Calculated properties

1. NaHfIrSn [F-43m, #216]: hybrid DFT (HSE06) theoretical band gap 2.07 eV
2. LiCoSe2 [P-3m1, #164]: r²SCAN+rVV10 net magnetic moment 0.00 μB per atom
3. Ni5SiSe2 [I4/mmm, #139]: r²SCAN+rVV10 theoretical band gap 0.00 eV
4. CaLaV2O6 [R32]: DFT (r2SCAN) density 5.52 g/cm³, energy above competing phases 6 meV/atom, cohesive energy 6.41 eV/atom, states at Fermi level 0.19 per eV per atom
5. Ca5IrZn4 [P-1, #2]: DFT (r2SCAN) formation energy -0.30 eV per atom
6. 3R β-copper(I) thiocyanate [R3m, #160]: DFT (r2SCAN) volume 17.0 Å³ per atom [experiment: CuSCN (Pbca): volume 16.53 Å³/atom (diffraction)]
7. Ta2Ni5 [C2/m, #12]: DFT (PBE) net magnetic moment 0.00 μB per atom
8. Bi2O3 [Pnma]: r²SCAN+D4 formation energy -1.29 eV per atom [experiment: Bi2O3 (P21/c): formation enthalpy -577 kJ/mol (298 K)]
9. chalcopyrite TlAgSe2 [I-42d]: r²SCAN with spin-orbit coupling band gap by r2SCAN with spin-orbit coupling 0.00 eV
10. VRe3B2 [Fmm2, #42]: DFT (r2SCAN) shear modulus 178 GPa, Young's modulus 461 GPa
11. scheelite-type LiDyF4: DFT (r2SCAN) volume 11.9 Å³ per atom
12. RbBa2InS4 [Ama2, #40]: DFT (r2SCAN) volume 28.8 Å³ per atom
13. ilmenite-type manganese metagermanate: PBE+U net magnetic moment 0.00 μB per atom
14. TmNiSb [F-43m]: DFT (PBE) formation energy -0.90 eV per atom
15. CaLu2HfO6 [P2_1, #4]: r²SCANh theoretical least direct gap 6.42 eV, theoretical band gap with spin-orbit coupling 6.36 eV, density 8.60 g/cm³, energy above competing phases 51 meV/atom
16. Tl3TaS4 [I-43m, #217]: hybrid DFT (HSE06) theoretical band gap 3.23 eV [experiment: band gap 2.7 eV (optical absorption edge)]
17. LiCoCl2 [R-3m, #166]: r²SCAN+rVV10 net magnetic moment 0.00 μB per atom
18. Sr3Nb2O8 [R-3m, #166]: hybrid DFT (HSE06) formation energy -2.97 eV per atom
19. TiCuH [P4/nmm]: DFT (r2SCAN) largest atomic moment 0.32 μB, magnetisation 0.00 T, size of the spin polarisation at Fermi level 0.0 %, lead of parallel spins over the best other order -7 meV per magnetic atom
20. LiSbS2 [C2/m, #12], spin-unpolarized: DFT (r2SCAN) volume 22.5 Å³ per atom
21. Ba2MoF6 [Cmce]: r²SCAN+U (remark: the magnetic order is undecided) largest atomic moment 2.22 μB, magnetisation 0.28 T, lead of parallel spins over the best other order 0.0 meV per magnetic atom
22. lead(II) sulfide (PbS) [Pnma, #62]: hybrid DFT (HSE06) theoretical band gap 1.35 eV [experiment: PbS (Fm-3m): band gap 0.42 eV (300 K)]
23. potassium tetrachlorocobaltate (K2CoCl4) [P2_1/m, #11]: DFT (r2SCAN) density 2.31 g/cm³, energy above competing phases -12 meV/atom, cohesive energy 3.41 eV/atom
24. YO(OH) [Pmn21]: DFT (PBE) density 4.30 g/cm³, energy above competing phases 20 meV/atom, cohesive energy 5.80 eV/atom